Simulation summary

CHGNet 0.3.0 (machine-learned potential) predicts that BaPt2Zn2 in I4/mmm (at 3 GPa) has a lowest ω_opt(Γ) (< 0 if imaginary) of 32.45 cm-1. DFT (r2SCAN) gives Ba3Be3AsP2H3 in R3 an a-axis length of 7.025 Å, a lattice constant c of 14.98 Å, a calculated density of 4.504 g/cc and an average nearest-neighbor distance of 1.934 Å. HISS predicts that MgCN2 in P63/mmc (+6.75% shear strain between [1-100] and [0001]) has a calculated direct band gap of 6.172 eV. DFT (PBEsol) predicts that CuZnBi in F-43m (on the lattice of CuSnBi) (remark: without LO-TO splitting) has a highest optical phonon frequency at Γ of 97 cm-1. r2SCAN+SOC predicts that D022 TaNi3 in I4/mmm (-2.4% biaxial strain in the (001) plane) has a cell volume per atom of 11.7 Å³ per atom. Experiment gives unstrained TaNi3 (I4/mmm) a volume of 12.26 Å³/atom (diffraction). hybrid DFT (HSE06) gives SrMg2N2 in P-3m1 (+1% biaxial strain in the (0001) plane) a calculated band gap of 2.79 eV. DFT (r2SCAN) gives RbBaAs in P6_3/mmc a CBM effective mass of 0.33 m₀. GAM gives Au6BSn2 in Fm-3m an E_f of 0.16 eV per atom. DFT (PBEsol) gives Ti3Rh in Pm-3n a lowest ω_opt(Γ) (< 0 if imaginary) of 110.6 cm-1. EAM (force field) predicts that Ti2CuPd5 in I4/mmm (-3.6% biaxial strain in the (001) plane, other dimensions held) (remark: without LO-TO splitting) has a highest optical phonon frequency at Γ of 315 cm-1. PET-MAD-S 1.6 (machine-learned potential) predicts that Y4ScInN6 in Pm has a cell volume per atom of 13.9 Å³ per atom. DFT (PBEsol) predicts that TiNiSi in P-62m has a near-Fermi-level density of states (DOS, window half-width ≈ 0.2 eV) of 0.643 states/eV per atom, a G_H of 105.8 GPa, a VRH Young's modulus of 267.3 GPa, a stiffness matrix element C11 of 306.2 GPa, a stiffness matrix element C12 of 121.4 GPa and a stiffness matrix element C13 of 134.5 GPa.